| Formula | Symmetry | System | lab value | Theory | Remark | Result |
|---|---|---|---|---|---|---|
| Mg2RuGa3 | R-3m, #166 | neutral Ga_Ru defect, supercell size: 24 atoms, reference: pure elements | - | TPSS | doubtful: it includes the strain energy of another functional's geometry | formation energy 1.9 eV |
| NbGaF6 | Fm-3m, #225 | (001)-oriented surface, d_slab = 4.5 Å | - | PET-MAD-S 1.6 (machine-learned potential) | - | surface energy 0.1 J/m² |
| Mg2GeO4 | Fd-3m | - | - | DFT-HSE06 | - | electron effective mass 0.34 electron masses |
| Cu3Nb2O8 | P-1 | - | Cu3Nb2O8 (P-1): band gap = 2.5 eV (film, 145 nm, 295 K, UV-vis absorption edge) | HISS | not the ground state; doubtful | computed widest gap near the Fermi level 3.834 eV |
| VMo2NbS8 | Cm, #8 | - | - | r2SCAN+D3(BJ) | - | density of states within about 0.4 eV of the Fermi level 0.499 states/eV per atom |
| Tl3ClBr2 | C2/m | I substituting for Cl, 1 in 5 | - | LAK | - | computed widest gap near the Fermi level 2.609 eV; computed gap between filled and empty levels 2.609 eV |
| ScZrSi | P31m, #157 | Al_Si defect (next to 6 Sc and 3 Zr), 1 in every 18 substituted | - | DFT (LDA) | doubtful: it includes the strain energy of another functional's geometry | substitution energy 1.7 eV |
| Ca3Mg7In4 | P-1, #2 | Y_Ca defect (18-fold site), 1 in every 6 substituted | - | DFT-r2SCAN | - | substitution energy -0.2 eV |
| Pb4SnSSe4 | C2/m, #12 | (100)-oriented surface, d_slab = 12.3 Å | - | r2SCAN+SOC | - | electron affinity 4.0 eV |
| Ca4H3F5 | P-43m | - | - | TM | - | volume 13 Å³ per atom |
| La2Co3RuGe4 | P-4m2, #115 | neutral V_Ge defect (next to 2 Co and 2 Ru), simulation box of 30 atoms | - | r2SCAN+rVV10 | doubtful | net spin moment of the cell 4.843 μB |
| Ta6C3N | R3, #146 | - | - | HISS | - | density of states within about 0.4 eV of the Fermi level 0.306 states/eV per atom |
| VSnSSe3 | Pm, #6 | atomically thin sheet, layer number N = 1 | - | BEEF-vdW | - | density of states within about 0.2 eV of the Fermi level 0.554 states/eV per atom; spin polarisation near the Fermi level 61.96 %; largest spin moment on one atom 1.064 μB |
| Ge6TeSe5 | Cm, #8 | - | - | DFT-PBEsol | - | volume 23 Å³ per atom |
| AgCu2GaS4 | Pmn2_1, #31 | (010)-oriented surface, d_slab = 12.7 Å | - | DFT-HSE06 | - | density of states within about 0.2 eV of the Fermi level 0.453 states/eV per atom |
| TiBiSe2 | P-6m2, #187 | neutral Ti_Bi defect, simulation box of 36 atoms | - | DFT-r2SCAN | - | density of states within about 0.4 eV of the Fermi level 0.405 states/eV per atom; spin polarisation near the Fermi level 49.26 %; largest spin moment on one atom 1.419 μB |
| AuAg4 | - | thin film exposing the (110) face, slab thickness ca. 9 Å, Miller indices {210} in the underlying cubic lattice, In substitution at the outermost Ag positions | - | DFT-HSE06 | doubtful | density of states within about 0.2 eV of the Fermi level 0.366 states/eV per atom |
| Pd3Sb2 | Ibam, #72 | - | - | HSEsol | - | density of states within about 0.2 eV of the Fermi level 0.334 states/eV per atom |
| HfFe4Al8 | I4/mmm, #139 | - | - | PBEsol+DMFT | - | largest lasting moment of a d shell in the paramagnet 0.868 μB; largest instantaneous moment of a d shell 1.849 μB |
| NiAl6 | R-3, #148 | neutral V_Al defect, 63-atom cell, Ni-rich growth conditions | - | DFT (LDA) | doubtful: it includes the strain energy of another functional's geometry | formation energy 0.6 eV |
| Tl2PtCl4Br2 | I4/mmm, #139 | - | - | PET-MAD-S 1.6 (machine-learned potential) | - | bulk modulus 17 GPa |
| WCr4 | I4/m, #87 | neutral O_i defect, 25-atom cell, W-rich growth conditions | - | DFT-r2SCAN | - | formation energy -0.8 eV |
| hcp ruthenium | P6_3/mmc, #194 | substitutional vanadium, 6.25% V doping | - | DFT (LDA) | - | density of states within about 0.4 eV of the Fermi level 0.833 states/eV per atom |
| Zr4MoIn3 | P4/mmm, #123 | neutral Mo_Zr defect (12-fold site), supercell size: 32 atoms, reference: pure elements | - | DFT-r2SCAN | - | formation energy 2.1 eV |
| Ca3Ga2Ge2 | Immm | (010) surface, 11.1 Å film | - | BEEF-vdW | - | work function 3.7 eV |
| Sc2RuZn2 | I4/mmm, #139 | (110)-oriented surface, d_slab = 9.1 Å | - | DFT-r2SCAN | - | work function 4.1 eV |
| Ba2Mg4AgAuSi2 | Amm2, #38 | - | - | PET-MAD-S 1.6 (machine-learned potential) | - | formation energy -0.4 eV per atom |
| BaCaPb | P4/nmm, #129 | (101)-oriented surface, d_slab = 8.9 Å | - | DFT-PBEsol | - | electron affinity 3.6 eV |
| AuSn5Sb4 | I4/mmm, #139 | - | - | DFT-PBEsol | - | formation energy 0.0 eV per atom |
| TiTaCu | P4/nmm, #129 | - | - | OFR2 | - | computed band gap 0.0 eV |
| Cu2MoCl6 | R-3, #148 | - | - | MS-B86bl | doubtful: it includes the strain energy of another functional's geometry | formation energy -0.5 eV per atom |
| FeCoPt4Ni2 | I4/mmm | (100) surface, 5.7 Å film | - | MACE-MPA-0 (machine-learned potential) | - | surface energy 2.0 J/m² |